Q: What does DFT-HSE06 give for a platinum substitutional on rhodium in C15 LaRh2 (1 in 16) (remark: doubtful)?
A: The density of electronic states g(E) within roughly 0.4 eV on either side of the Fermi level is 0.400 states/eV per atom.

Task: estimate the r²SCAN+rVV10 result for a neutral Pt vacancy (site 4 of 4) in Pt4SSe4Te3 in Pm (24-atom cell).
Answer: average outward movement of the atoms coordinating the defect site -0.033 Å and greatest distance moved by any host atom 0.466 Å

Task: estimate the DFT-HSE06 result for the neutral phosphorus vacancy in hexagonal Sr3Ca3As4P2 in P-62m (36-atom cell).
Answer: computed largest energy gap near the Fermi level 0.397 eV, computed electronic gap between occupied and empty levels 0.397 eV, net μ_spin per cell 1 μB and highest spin moment of any atom 0.056 μB

Task: estimate the DFT-r2SCAN result for langasite-type Ba3Fe3Si2TaO14 (remark: not the ground state).
Answer: lattice constant a 8.581 Å and unit cell dimension c 5.238 Å
Experimentally, it has a = 8.523, c = 5.235 Å (295 K, X-ray powder diffraction).

Task: estimate the DFT-HSE06 result for a zirconium substitutional on plutonium in cubic Laves phase PuIr2 (1 in 8) (remark: doubtful: the cells may be in different spin or electronic states, so their differences needn't come from the stated change).
Answer: density of electronic states g(E) within roughly 0.4 eV on either side of the Fermi level 0.546 states/eV per atom, spin polarization around the Fermi energy 20.61 %, net μ_spin per cell 34.99 μB and highest spin moment of any atom 4.854 μB

Task: estimate the rev-vdW-DF2 result for trigonal Ta2CSeTe in P3m1.
Answer: density of electronic states g(E) within roughly 0.4 eV on either side of the Fermi level 0.231 states/eV per atom

Task: estimate the DFT-r2SCAN result for orthorhombic Sn3GeO8 in C222.
Answer: lattice constant a 5.549 Å, b-axis lattice constant 9.909 Å and unit cell dimension c 5.562 Å

Task: estimate the DFT-PBEsol result for the neutral selenium vacancy (next to 1 Be) in tetragonal BeCdHg6Se8 in P-42m (32-atom cell).
Answer: computed largest energy gap near the Fermi level 0.404 eV and computed electronic gap between occupied and empty levels 0.404 eV

Task: estimate the DFT (LDA) result for a tetragonal CaHf4Zn5(1 1 0) slab in P4/mmm (7.0 Å film).
Answer: E_vac − E_F 3.43 eV

Q: What does DFT-PBEsol give for the neutral bismuth vacancy in tetragonal Pd3Au4Bi in I4/mmm (32-atom cell, from the pure elements)?
A: The formation energy E_f is 1.43 eV.

Task: estimate the DFT-PBEsol result for a zinc substitutional on copper in rhombohedral GdCuO3 in R-3c (1 in 8).
Answer: lattice constant a 5.450 Å, unit cell dimension c 12.57 Å, average bond length at the dopant site (6 nearest neighbors) 2.007 Å and change in cell volume per atom 0.910 %

Q: What does DFT-r2SCAN give for the (11-20) surface of RhNiSi4 in R-3m (5.8 Å film)?
A: The computed E_gap is 0.00 eV.

Q: What does DFT-PBEsol give for a silicon substitutional on gallium in tetragonal HfGaAl in P4/nmm (1 in 8)?
A: The density of electronic states g(E) within roughly 0.4 eV on either side of the Fermi level is 0.399 states/eV per atom.

Q: What does DFT-PBEsol give for Ba4Hg2AsP3 in P1?
A: The average volume per atom is 30.2 A^3/atom.

Q: What does vdW-DF-cx give for the (10-10) surface of YSeF in P63/mmc (7.0 Å film) (remark: doubtful: it includes the strain energy of another functional's geometry)?
A: The specific surface energy is 0.96 J/m2.

Task: estimate the DFT-HSE06 result for triclinic InAlS2 in P-1.
Answer: average volume per atom 25.7 A^3/atom